Computed values

At the PET-OMAD-S (machine-learned potential) level, cubic Li1 P1 Zn1 [F-43m, no. 216] (-1% isotropic strain within the (001) plane) shows a mean atomic volume of 15 Å³ per atom. Measurements on unstrained Li1 P1 Zn1 (F-43m) find a volume of 16.08 Å³/atom (diffraction). At the MACE-MPA-0 (machine-learned potential) level, vacancy-ordered double perovskite Cs2PbCl6 shows a mean atomic volume of 36 Å³ per atom. Measurements on Cs2PbCl6 (Fm-3m) find a volume of 31.39 Å³/atom (diffraction). At the LDA+SOC level, hexagonal Mo1 S4 W1 [P-6m2, no. 187] shows an orientationally averaged effective hole mass (harmonic average) of 0.671 m_e. According to DFT (PBEsol), marcasite-type NiSb2 (+1.6% isotropic strain within the (010) plane) has a mean atomic volume of 21 Å³ per atom. Experiment gives unstrained NiSb2 (Pnnm) a volume of 19.00 Å³/atom (diffraction). According to DFT (PBE), rhombohedral Cd1 Hg1 S1 Se1 [R3m, no. 160] (pressure: 2 GPa) has a lowest optical-branch frequency at the BZ center (negative for an imaginary mode) of 24.19 cm⁻¹. At the DFT (PBEsol) level, orthorhombic Al1 N4 Sc2 Y1 [Cccm, no. 66] shows a ΔEf of -1.7 eV per atom. At the HSE03 level, GeSiO4 [P2] shows a calculated band-gap energy of 5.8 eV. According to MACE-MPA-0 (machine-learned potential), cubic Ge1 Se1 [Fm-3m, no. 225] (using the SnSe cell parameters) has a Voigt–Reuss–Hill shear modulus of 24.68 GPa, a Young's modulus E in the Hill approximation of 55.15 GPa, a single-crystal elastic constant C11 of 68.21 GPa, a single-crystal elastic constant C12 of 1.90 GPa, a single-crystal elastic constant C44 of 20.23 GPa and a νH of 0.117.